DFT results

CuPt-ordered In₂AsSb (R3m, rhombohedral), (112̄0) surface plane, 8.9 Å thick film
functional: PBE+D3(BJ)
ionisation energy: 4.59 eV

Sb₂S₃ (diantimony trisulfide) (Pnma, orthorhombic)
functional: SevenNet-0+D3(BJ) (machine-learned potential)
ΔH_f: -0.40 eV atom⁻¹
expt.: formation enthalpy = -0.31 eV/atom (291 K)

C14 TaCo₂ (P6₃/mmc, hexagonal)
functional: DFT (PBE)
lattice parameter a: 4.765 Å
lattice parameter c: 7.742 Å
D_calc: 13.04 g/cm3
mean nearest-neighbor separation: 2.503 Å
shortest nearest-neighbor distance: 2.358 Å
expt.: a = 4.797, c = 7.827 Å (α, MgZn2 type, X-ray diffraction); TaCo2 (α, MgZn2 type, P63/mmc): density = 12.73 g/cm³ (X-ray density, X-ray diffraction)

Ta₂Se₅ (Pbam, orthorhombic), neutral selenium vacancy (site 1 of 3), 28-atom simulation cell
functional: revTPSS
remark: doubtful
cell spin magnetic moment: 0.403 Bohr magnetons
largest local magnetic moment (spin contribution): 0.058 Bohr magnetons

fluorite-type PtIn₂
functional: DFT (PBEsol)
ΔH_f: -0.48 eV atom⁻¹

4H-carborundum, (101̄0) surface plane, 5.4 Å film with H-terminated surfaces
functional: WC
ionisation energy: 5.09 eV

1T-TiTe2 (P-3m1), sheet, 5 layers
functional: rev-vdW-DF2
DOS near E_F (about ±0.2 eV): 0.493 states/eV per atom

In₅PAs₄ (R3m, rhombohedral), (112̄0) surface plane, 8.6 Å thick film
functional: WC
ionisation energy: 4.95 eV

HfTiN2 (P4/mmm), (110) surface, 11.1 Å film
functional: DFT (PBE)
work function: 2.44 eV

RuCuAl₄ (R3̄m, rhombohedral), neutral ruthenium vacancy, 24-atom cell, chemical potentials of the pure elements
functional: DFT (PBE)
ΔE_f: 1.61 eV

brunogeierite (GeFe₂O₄)
functional: DFT (PBEsol)
DOS near E_F (about ±0.4 eV): 0.459 states/eV per atom
spin polarisation in the vicinity of the Fermi level: -98.92 %
largest local magnetic moment (spin contribution): 3.560 Bohr magnetons
expt.: ordered moment = 3 μB (for Fe, give or take 0.1, in a non-coplanar order with six propagation vectors, by neutron diffraction, on a single crystal)

In₂PAs (R3m, rhombohedral), (112̄0) surface plane, 10.7 Å thick film
functional: DFT (PBE)
ionisation energy: 5.01 eV

Zn₅S₂SeTe₂ (Imm2, orthorhombic)
functional: DFT (PBE)
remark: doubtful
hole effective mass (harmonic mean over directions): 0.250 m0

In₂AlAs₂Sb (P3m1, trigonal), (112̄0) surface plane, 8.6 Å thick film
functional: DFT (PBEsol)
specific surface energy: 0.46 J m-2

LiBaBi (P6̄m2, hexagonal), (112̄0) surface plane, 9.7 Å thick film
functional: PBE+rVV10L
remark: doubtful: it includes the strain energy of another functional's geometry
specific surface energy: 0.69 J m-2

Hf2PtNiSn2 (R3m)
functional: DFT (PBEsol)
hole effective mass (harmonic mean over directions): 0.521 m0
Hill shear modulus: 75.60 GPa
E_Hill: 193.5 GPa
elastic constant C11: 245.4 GPa
elastic constant C12: 99.16 GPa

Nb2W3 (I4/mmm), neutral W-on-Nb antisite, 25-atom cell
functional: DFT (PBEsol)
DOS near E_F (about ±0.4 eV): 0.506 states/eV per atom

SnGeSi₈ (R3m, rhombohedral), substitutional gallium on the tin site, 1/4 substitution
functional: PET-OMat-S (machine-learned potential)
substitutional energy: -0.40 eV

InGaN2 (Pmn21), (100) surface, 6.7 Å film
functional: RPBE
E_vac − E_CBM: 4.11 eV

YAs, (001) film, about 12 Å thick, with La for the outermost Y
functional: hybrid DFT (HSE06)
remark: doubtful: the step to a band edge, which was taken from another method's bands, may not hold here
work function: 3.34 eV

AgAu (P6₃/mmc, hexagonal)
functional: DFT (r2SCAN)
DOS near E_F (about ±0.4 eV): 0.266 states/eV per atom
highest Γ-point phonon frequency of the simulation cell: 157.2 cm^-1
enthalpy of mixing ΔH_mix with respect to pure P63/mmc gold and P63/mmc silver: -55.83 meV/atom

MoSi2-type Ti₂Zn (I4/mmm, tetragonal)
functional: DFT (r2SCAN)
DOS near E_F (about ±0.2 eV): 0.871 states/eV per atom
mean Fermi speed: 3.045 10⁵ m/s

FeNiB₂, film, in (010) orientation,, ≈9-Å-thick layer with the outermost Fe substituted by Mn, indices in the ordered crystal's lattice basis
functional: DFT (PBEsol)
net magnetization: 0.14 μB/atom

ZnSiO₃ (zinc metasilicate) (C2/m, monoclinic), (100) surface plane, 17.6 Å thick film
functional: DFT (r2SCAN)
calculated VBM–CBM gap: 1.99 eV